With PBE, we obtain for VHfCN (R3m) (at the lattice parameters of TiHfCN) a DOS within ~0.2 eV of EF of 0.509 states/eV per atom and an average electron speed at the Fermi level of 3.612 10⁵ m/s.
Calculations on TiTaNi2Al4 (Pmm2) with PBEsol yield a volume per atom of 14.2 Å³/atom.
With PET-OMat-S (machine-learned potential), we obtain for RhCu2Al3 (Fmm2) a volume per atom of 14.1 Å³/atom.
Calculations on Ge3Si5C4 (Pm) (biaxial ε∥ = -0.8%, (100) plane) with PBE yield a DOS within ~0.4 eV of EF of 0.180 states/eV per atom and a ⟨σ∥⟩ (tension positive) of -1.466 GPa.
Calculations on SrSc2TiO6 (Pmc2_1) with PBEsol yield a lattice constant a of 7.909 Å, a b of 5.253 Å, a unit-cell edge length c of 5.576 Å, a theoretical density of 4.607 g/cm^3 and a nearest-neighbor distance averaged over all atoms of 2.035 Å.
Calculations on In4N3As (Amm2) with PBE yield a DOS within ~0.2 eV of EF of 0.123 states/eV per atom.
Calculations on Sc2SnO5 (Pnma) with PBE yield an average electron effective mass of 0.61 m₀.
Calculations on SiO2 (C222_1) ([001] axis strained uniaxially by +2%) with HSE06@PBE yield a theoretical E_gap of 7.44 eV. As measured, unstrained SiO2 (quartz, P3121) has a band gap of 9.0 eV (approximate).
Calculations on FeSe (P63/mmc) (-1.5% uniaxial strain along [1-100]) with PBEsol yield a theoretical E_gap of 0.00 eV.
With MACE-MPA-0 (machine-learned potential), we obtain for HfVAlC (P-3m1) (P-3m1 order with 25% unlike pairs) a formation enthalpy of -0.56 eV/atom.
With PBEsol+D3(BJ), we obtain for fcc Mg a DOS within ~0.2 eV of EF of 0.463 states/eV per atom.
Calculations on SnPb3 (P3m1) (pressurized to 1.5 GPa) with LDA yield an average electron speed at the Fermi level of 4.489 10⁵ m/s.
Calculations on YGaAl2O6 (R32) (R3 site ordering, fraction of unlike pairs = 75%) with MACE-MPA-0 (machine-learned potential) yield a bulk modulus B of 188 GPa.
With PBE+D3(BJ), we obtain for VW2NbS8 (Pmm2) (+2% uniaxial strain along [100], other dimensions held) a nearest-neighbor distance averaged over all atoms of 2.395 Å, a smallest first-neighbour distance of vanadium of 2.364 Å and a maximum first-shell V–neighbour separation r_max of 2.378 Å.
With r²SCAN, we obtain for SnSi3C4 (P-43m) (-2.4% uniaxial strain along [111]) a volume per atom of 11.4 Å³/atom.
Calculations on CdMg3S3Te (P3m1) (biaxial ε∥ = +1%, (0001) plane) with PET-MAD-S 1.6+D3(BJ) (machine-learned potential) yield an energy relative to the unstrained structure of 1.314 meV per atom and a ⟨σ∥⟩ (tension positive) of 0.832 GPa.
Calculations on WRe (Cmmm) with PBEsol yield a DOS within ~0.2 eV of EF of 0.851 states/eV per atom and an average electron speed at the Fermi level of 6.815 10⁵ m/s.
With PBE, we obtain for W3Ru3AlSi2 (P-62m) (pressurized to 4 GPa) a volumetric change of -1.636 %.
Calculations on TaNbRu6 (P4/mmm) (biaxial ε∥ = +1.6%, (001) plane) with LAK yield a theoretical E_gap of 0.00 eV.
Calculations on wurtzite BeTe ([11-20] axis strained uniaxially by +0.75%) with PBEsol (remark: without LO-TO splitting) yield a highest Γ-point phonon frequency of 508 cm^-1. Experimentally, BeTe (F-43m) has a highest zone-centre phonon of 461 cm⁻¹ (film, Raman scattering).
With LDA, we obtain for Ga2AlN3 (P3m1) (-1.2% uniaxial strain along [11-20]) an average lateral strain of 0.296 %.
With Tersoff (force field), we obtain for GeSi2 (P-3m1) (+2.4% uniaxial strain along [1-100]) an energy relative to the unstrained structure of 5.316 meV per atom and an axial stress under uniaxial loading (tensile positive) of 3.417 GPa.
Calculations on GaAl3N4 (Pm) (-3% uniaxial strain along [100], other dimensions held) with PBE yield an orientationally averaged effective hole mass (harmonic average) of 0.652 m₀, an energy relative to the unstrained structure of 11.44 meV per atom and an axial stress under uniaxial loading (tensile positive) of -11.02 GPa.
With r²SCAN, we obtain for Hg2SSe (P3m1) (at the lattice parameters of Cd2SSe) a theoretical E_gap of 0.00 eV.